{"formula": "cubic gallium nitride", "experimental value": "GaN (P63mc): volume = 11.52 Å³/atom (diffraction)", "xc": "DFT-LDA", "V/N [Å^3/atom]": 11.1}
{"formula": "EuAl4", "sg": "I4/mmm", "xc": "PET-OMat-S (machine-learned potential)", "V/N [Å^3/atom]": 21.3}
{"formula": "ZrTiSi4", "sg": "Pmmn", "xc": "DFT-LDA", "V/N [Å^3/atom]": 14.8}
{"formula": "Ba₂SrPbHf₄O₁₂", "sg": "I4/mmm, tetragonal", "xc": "DFT (PBE)", "V/N [Å^3/atom]": 14.5}